BAs [P6$_3$/mmc], under uniaxial strain of +1.5% in the [11-20] direction
functional: vdW-DF
cell volume per atom: 20.9 Å³/atom
expt.: unstrained BAs (F-43m): volume = 13.63 Å³/atom (diffraction)